First-principles data

ordered Ta$_{0.5}$Nb$_{0.5}$W$_{0.5}$Mo$_{0.5}$ (space group #216) / PET-OMAD-S (machine-learned potential) / volume: 16.4 Å³ per atom
Cd$_2$MgSeSTe (space group #8) / LDA / volume: 27.6 Å³ per atom
SnSi3CGe3 (space group R3m) / HSE12s+SOC / volume: 19.8 Å³ per atom
Nd2AuZnSi2 (space group P-6m2), at 2 GPa / HSE06 (remark: doubtful: the run may have ended in a false, metastable or unconverged electronic or spin state) / volume: 22.4 Å³ per atom
InWTi$_2$ (space group #123) / PET-OMat-S (machine-learned potential) / volume: 17.7 Å³ per atom
NaPSe$_2$ (space group #160) / r2SCAN-L / volume: 21.9 Å³ per atom
InLaTe$_2$ (space group #160) / HSE06 / volume: 38.1 Å³ per atom
SrO$_3$ (space group #41) / r2SCAN+D4 / volume: 14.1 Å³ per atom
zinc-blende mercury selenide / GGA-PBEsol / volume: 28.8 Å³ per atom [lab value: volume = 27.98 Å³/atom (diffraction)]
AlMoB$_4$ (space group #191) / PET-OMat-S (machine-learned potential) / volume: 8.6 Å³ per atom
CaGe2O5 (space group P-1) / GGA-PBEsol / volume: 11.4 Å³ per atom [lab value: volume = 11.35 Å³/atom (diffraction)]
ordered In$_{0.25}$Al$_{0.5}$Ga$_{0.25}$As$_{0.5}$Sb$_{0.5}$ (space group #6), biaxial ε$_∥$ = -0.75%, (010) plane / HSE06 / volume: 27.0 Å³ per atom